First-principles data

thortveitite-type Mg2As2O7 | PBE | cell length a 6.641 Å | b-axis length 8.685 Å | lattice constant c 4.845 Å | crystallographic density D_x 3.792 g/cm^3 | mean NN distance 1.780 Å | lattice parameter β (conventional cell) 103.4 degrees; vs experiment: a = 6.567, b = 8.524, c = 4.739 Å (X-ray diffraction, on the paper's own axes), density 3.982 g/cm³ (thortveitite type, directly measured density)
1T-SnSe2 (P-3m1, trigonal) | r²SCAN+D3(BJ) | cell length a 3.826 Å | lattice constant c 6.221 Å | crystallographic density D_x 5.825 g/cm^3 | mean NN distance 2.713 Å | average layer spacing d_avg 6.221 Å; vs experiment: a = 3.81, c = 6.133 Å (hexagonal layered, powder X-ray diffraction), density 6.01 g/cm³ (trigonal)
In2Al2AsSb3 (R3m) | LDA | cell length a 4.367 Å | lattice constant c 42.90 Å
ordered Hf0.5Ti0.5Si2 (F222, orthorhombic) | PBEsol | cell length a 4.895 Å | b-axis length 8.381 Å | lattice constant c 8.689 Å | crystallographic density D_x 6.311 g/cm^3 | mean NN distance 2.575 Å | shortest interatomic distance 2.560 Å
WMoTe4 (P-6m2) | rVV10 | cell length a 3.598 Å | lattice constant c 14.23 Å
L12 Fe3Ge | PBE | cell length a 3.637 Å; vs experiment: a = 3.66 Å (cubic L1_2 (ε1))
LiC (Immm, orthorhombic), P_C, 1 of 16 replaced | r²SCAN | cell length a 3.625 Å | b-axis length 4.896 Å | lattice constant c 5.418 Å | mean dopant–nearest-neighbour distance 1.623 Å | relative change in volume per atom 3.497 %
MgPb2SeTe2 (P3m1, trigonal) | PBEsol | cell length a 4.330 Å | lattice constant c 10.74 Å
Ga3PSb2 (P3m1, trigonal), Se_P (site 1 of 2), 1 of 6 replaced | PBE | cell length a 4.253 Å | lattice constant c 20.84 Å | average distance from the dopant site to its 4 nearest neighbors 2.707 Å | relative change in volume per atom 1.374 %
TiS2, sheet | PBEsol | cell length a 3.350 Å | distance between the outermost atomic planes 2.853 Å
Ag2InAlSe4 (I-4), Ga substituting for Al, 1 in 4 | PBEsol | cell length a 5.989 Å | lattice constant c 11.46 Å | average distance from the dopant site to its 4 nearest neighbors 2.426 Å | relative change in volume per atom 0.129 %
InCuF4 (Cmmm, orthorhombic) | PBE | cell length a 6.916 Å | b-axis length 7.545 Å | lattice constant c 3.374 Å | crystallographic density D_x 4.798 g/cm^3 | mean NN distance 2.145 Å | average distance between In and its 6 nearest neighbours 2.158 Å
Ti2ZrBa3O9 (Amm2, orthorhombic), P_O (next to 2 Ti), 5.56% P doping | PBE | cell length a 12.60 Å | b-axis length 5.914 Å | lattice constant c 5.986 Å | average distance from the dopant site to its 2 nearest neighbors 2.407 Å | relative change in volume per atom 4.894 %
ordered Hf0.75Ti0.25N (Cmmm, orthorhombic) | PBE | cell length a 6.320 Å | b-axis length 8.954 Å | lattice constant c 3.173 Å
PdSb2 (C2/c, monoclinic) | PBEsol | cell length a 7.260 Å | b-axis length 6.769 Å | lattice constant c 6.772 Å | crystallographic density D_x 7.883 g/cm^3 | mean NN distance 2.592 Å | lattice parameter β (conventional cell) 117.6 degrees; vs experiment: PdSb2 (pyrite, Pa-3): density 8.625 g/cm³ (298 K)
MoC (F-43m, cubic) | PBEsol | cell length a 4.647 Å | crystallographic density D_x 7.146 g/cm^3 | mean NN distance 2.012 Å | shortest interatomic distance 2.012 Å; vs experiment: MoC (phase not stated): density 9.15 g/cm³ (calculated from X-ray cell)
FeRb4SbCl12 (P4/mmm, tetragonal) | PBE | cell length a 7.262 Å | lattice constant c 10.62 Å
β-Ge3N4 (P63/m, hexagonal), B_Ge, 1 of 12 replaced | PBE | cell length a 8.035 Å | lattice constant c 3.063 Å | average distance from the dopant site to its 4 nearest neighbors 1.623 Å | relative change in volume per atom -3.752 %
Al2GaInO6 (R3, rhombohedral) | PBE | cell length a 5.054 Å | lattice constant c 13.74 Å
SnSTe (P3m1, trigonal), Ga_Sn (site 2 of 4), 25% Ga doping | r²SCAN+D3(BJ) | cell length a 3.795 Å | lattice constant c 26.26 Å | average distance from the dopant site to its 6 nearest neighbors 2.888 Å | relative change in volume per atom -0.965 %
WTaS3Se (P3m1, trigonal) | PBE+D3(BJ) | cell length a 3.256 Å | lattice constant c 12.24 Å
Ca3GeO (Imma, orthorhombic), P_Ge, 1 of 6 replaced | PBEsol | cell length a 6.583 Å | b-axis length 9.334 Å | lattice constant c 6.612 Å | average distance from the dopant site to its 12 nearest neighbors 3.314 Å | relative change in volume per atom -0.878 %
AuIn2, (111) film, about 11 Å thick | PBEsol | cell length a 4.622 Å | mean NN distance 2.825 Å | distance between the outermost atomic planes 9.389 Å
TlIn3SbBi3 (Amm2), Zn substituting for In (4-fold site), 16.7% Zn | PBE | cell length a 4.939 Å | b-axis length 9.810 Å | lattice constant c 10.03 Å | average distance from the dopant site to its 4 nearest neighbors 2.932 Å | relative change in volume per atom -1.850 %